formula  space group  system  functional  remark  highest optical phonon frequency at Γ [cm⁻¹]  experimental value
Pb4Sn2Ta2O13  Imm2  -  SevenNet-l3i5 (machine-learned potential)  without LO-TO splitting  822  -
Fe2CoNi  P4/mmm  -  EAM (force field)  without LO-TO splitting  278  -
TiSiC2  R3m  -  PET-OMat-S (machine-learned potential)  without LO-TO splitting  733  -
PbGe7  P3m1  -  PET-OMAD-S (machine-learned potential)  without LO-TO splitting  266  -
W2AlN3  P-6m2  -  SevenNet-0 (machine-learned potential)  without LO-TO splitting  651  -
BaTe3  P-421m  -  r2SCAN  without LO-TO splitting  168  -
cubic SrTiO3  -  -  r²SCAN+D3(BJ)  without LO-TO splitting  543  highest zone-centre phonon = 546 cm⁻¹ (cubic perovskite, earlier experimental reports)
K3IBr2  P-3m1  -  PBE  without LO-TO splitting  136  -
ScAlO3  R3c  -  MACE-MPA-0 (machine-learned potential)  without LO-TO splitting  694  -
Al2AsSb  P-4m2  +2% uniaxial strain along [110]  PBE  without LO-TO splitting  346  -
HgPb  P-6m2  -  PBEsol  without LO-TO splitting  90  -
B3 ZnO  -  (111) biaxial strain, ε = +2%  PBE  without LO-TO splitting  349  ZnO (P63mc): highest zone-centre phonon = 552 cm⁻¹ (the silent B1 mode, at 10 K, by inelastic neutron scattering, on a single crystal)